SnSi2O6 in #5 was studied in mBJ, where its calculated E_g (direct) equals 5.810 eV.
In2Cu3ScO6 in #12 (+1.5% uniaxial strain along [010]) was studied in SevenNet-l3i5 (machine-learned potential), where its volume equals 14 Å³ per atom.
FeBi2ScO6 in #146 was studied in MACE-MPA-0 (machine-learned potential), where its volume equals 14 Å³ per atom.
titanium monosilicide in #221 was studied in PBEsol, where its enthalpy of formation equals -0.3 eV per atom. In experiments on TiSi (Pnma), the formation enthalpy is -39.2 kcal/mol, or -0.85 eV/atom (298 K).
Within PBEsol+D3(BJ), HgCdMgSe3 in #156 (+0.8% biaxial strain in the (11-20) plane) is found to have a CBM effective mass of 0.05 m_e.
Within PBE, Cu3CsS2 in #164 (remark: doubtful) is found to have a cell length c of 6.754 Å, a shortest Cs–neighbor distance in the first coordination shell of 3.638 Å and a maximum first-shell Cs–neighbour separation r_max of 3.638 Å.
Within PBE, rock-salt titanium(IV) carbide in #225 is found to have a ν_H of 0.211, a polycrystalline longitudinal sound velocity of 10.13 km/s, a polycrystalline shear wave velocity of 6.128 km/s and a Debye temperature from elastic constants of 931.9 K. In the lab, it shows a Poisson's ratio of 0.188 (298 K), a longitudinal speed of sound of 10.03 km/s (298 K), a transverse speed of sound of 6.1 km/s (ceramic, 96% dense, pulse-echo ultrasonic) and a Debye temperature of 916 K (single crystal).
SbBiN2O in #9 (+1.8% shear strain between [010] and [001]) was studied in r2SCAN, where its calculated E_g (direct) equals 0.764 eV.
Within PBE, ordered Sn0.1Ge0.1Si0.8 in #160 (+0.75% biaxial strain in the (0001) plane) is found to have a strain energy of 1.333 meV atom⁻¹ and an average in-plane normal stress (+ tensile, − compressive) of 1.330 GPa.
Within r2SCAN+rVV10, PdBi2 in #139 (+2.4% biaxial strain in the (001) plane) (remark: without LO-TO splitting) is found to have a maximum zone-center phonon frequency (no LO-TO splitting) of 96 cm⁻¹.
Sn6S5Se in P-3m1 was studied in PBEsol, where its density equals 5.472 g cm⁻³, its average nearest-neighbor distance equals 2.880 Å, its length of lattice vector a equals 4.083 Å, its cell length c equals 19.99 Å and its Sn-site bond length averaged over the 6 nearest neighbours equals 2.887 Å.
Within r2SCAN, MoHfS3 in #11 is found to have a DOS near E_F (about ±0.2 eV) of 0.263 states/eV per atom.
GeSi7 in Cm was studied in HSE06, where its calculated band gap equals 1.1 eV.
Within WC, stannite-type copper manganese tin sulfide (-1.5% biaxial strain in the (100) plane) is found to have a magnetic moment of 0.6 μB per atom. When unstrained Cu2MnSnS4 (I-42m) is measured, the saturation moment per atom is 0.5875 μB (in a saturating field, 1.4 K, vibrating-sample magnetometry).
Within r2SCAN, ordered AlAs0.5Sb0.5 in #115 is found to have a CBM effective mass of 0.19 m_e.
Within LDA (VWN), SrSnBi2 in I4/mmm is found to have a DOS near E_F (about ±0.2 eV) of 0.598 states/eV per atom.
Within PBE, ZnNiSSe in #8 is found to have a density of 4.965 g cm⁻³, an average nearest-neighbor distance of 2.312 Å, a length of lattice vector a of 6.617 Å, a unit cell dimension b of 3.842 Å, a cell length c of 6.554 Å and an angle β between the conventional lattice vectors a and c of 109.3 °.
ordered Sn0.5Ge0.5O2 in #14 was studied in HSE06@PBE, where its calculated E_g (direct) equals 2.848 eV.
MnP-type WP in Pnma was studied in AM05, where its DOS near E_F (about ±0.2 eV) equals 0.410 states/eV per atom.
Within PBE+D3, ordered SnGe0.5Si1.5N4 in #6 (-2.4% uniaxial strain along [001]) is found to have a CBM effective mass of 0.33 m_e.
Within PBE+D3(BJ), ordered TiSe1.5Te0.5 in #164 (on the lattice of Hf2Se3Te) is found to have an average nearest-neighbor distance of 2.650 Å and a Ti-site bond length averaged over the 6 nearest neighbours of 2.651 Å.
Within PET-OMat-S (machine-learned potential), AlAuIn4As5P in #8 is found to have an incompressibility of 55 GPa.
tungsten sulfide selenide in #187 (+2.4% biaxial strain in the (0001) plane) was studied in PBE+D3(BJ), where its volume equals 19 Å³ per atom.
Within MACE-MPA-0 (machine-learned potential), ordered Hf0.75Zr0.25Se2 in #115 (remark: without LO-TO splitting) is found to have a maximum zone-center phonon frequency (no LO-TO splitting) of 212 cm⁻¹.